crystal, symmetry, case, functional, remark, net spin moment [Bohr magnetons per atom], measured
cementite-type CCo3, -, uniaxial [100] strain of -1.2%, PBEsol, -, 0.70, -
AsEuPZn2, "P3m1, trigonal", -, revPBE, -, 1.40, -
double perovskite Ba2CoMoO6, -, -, HSE06, -, 0.30, -
Zr2MoWFe8, P3m1, -, PBEsol, doubtful, 0.16, -
MnNa2Nb2O7, "Cmcm, orthorhombic", -, r²SCAN, -, 0.00, -
CSiSnV, "Pmm2, orthorhombic", -, PBE, not the ground state, 0.44, -
FeCoO2, P4/mmm, -1.5% biaxial strain in the (001) plane, PBEsol, not the ground state, 1.72, -
Co6In16RhZr6, "Fm-3m, cubic", -, PBE, -, 0.00, -
Sr2CrVO6, Fm-3m, -, r²SCAN, -, 0.00, -
As2FeO8Sr2, "C2/m, monoclinic", -, r²SCAN, -, 0.00, -
CoFeNi, "P3m1, trigonal", -, PBEsol, -, 1.55, "Fe0.3333Co0.3333Ni0.3333 (alloy, Fm-3m): saturation moment per atom 1.7 μB (5 K, SQUID magnetometry)"
NbO4Ru, "Cmmm, orthorhombic", -, rSCAN, -, 0.18, -